Calculated properties

1. NbAs (I41md): DFT (PBE) (remark: doubtful: the k-mesh, or the interpolation on it, may be too coarse; without LO-TO splitting) highest Γ-point phonon frequency 258 1/cm [measured: highest zone-centre phonon = 268.2 cm⁻¹ (non-centrosymmetric body-centred tetragonal (NbAs type), single crystal, 300 K, polarized micro-Raman)]
2. PbZnTe2 (R3m): MACE-MPA-0 (machine-learned potential) (remark: without LO-TO splitting) highest Γ-point phonon frequency 167 1/cm
3. rock-salt ScN (Fm-3m): DFT (PBEsol) (remark: without LO-TO splitting) highest Γ-point phonon frequency 310 1/cm [measured: ScN (Fm-3m): highest zone-centre phonon = 340.7 cm⁻¹ (film, spectroscopic ellipsometry)]
4. InGa2PBi2 (I-4m2): DFT (PBE) (remark: without LO-TO splitting) highest Γ-point phonon frequency 272 1/cm
5. Li6ZnCl8 (Fm-3m): MACE-MPA-0 (machine-learned potential) (remark: without LO-TO splitting) highest Γ-point phonon frequency 386 1/cm
6. Sn2GeSi (P-4m2), (001) plane strained biaxially by -1.5%: r2SCAN+rVV10 (remark: without LO-TO splitting) highest Γ-point phonon frequency 356 1/cm
7. 1T-SnSSe, under uniaxial strain of +2.4% in the [11-20] direction: PBE+D3(BJ) (remark: without LO-TO splitting) highest Γ-point phonon frequency 300 1/cm
8. Ba2ZrTiO6 (Fm-3m): rigid-ion Morse (force field) (remark: without LO-TO splitting) highest Γ-point phonon frequency 856 1/cm
9. GaAl2Sb2As (P3m1), (10-10) plane strained biaxially by +1%: DFT (PBE) (remark: without LO-TO splitting) highest Γ-point phonon frequency 333 1/cm
10. ZrV6N7 (R-3): PET-OMat-S (machine-learned potential) (remark: without LO-TO splitting) highest Γ-point phonon frequency 667 1/cm
11. GaAs, -3% equibiaxial strain in (001), other strain components zero: GFN1-xTB (tight binding) (remark: without LO-TO splitting) highest Γ-point phonon frequency 241 1/cm [measured: unstrained GaAs (F-43m): highest zone-centre phonon = 268.2 cm⁻¹ (far-infrared ellipsometry)]
12. Ba2ScTaO6 (P4/mmm), (001) plane strained biaxially by -2.4%: r2SCAN meta-GGA (remark: without LO-TO splitting) highest Γ-point phonon frequency 722 1/cm
13. YGaAl2N4 (P3m1), using the ScGaAl2N4 cell parameters: DFT (PBE) (remark: without LO-TO splitting) highest Γ-point phonon frequency 829 1/cm
14. AlCu (P-6m2), +2% [1-100] uniaxial strain, lateral dimensions fixed: DFT (PBE) (remark: without LO-TO splitting) highest Γ-point phonon frequency 293 1/cm
15. WMo2 (P-3m1), under uniaxial strain of -1.5% in the [0001] direction: DFT (PBEsol) (remark: without LO-TO splitting) highest Γ-point phonon frequency 242 1/cm
16. Cu2SnGeO6 (R3): MACE-MPA-0 (machine-learned potential) (remark: without LO-TO splitting) highest Γ-point phonon frequency 537 1/cm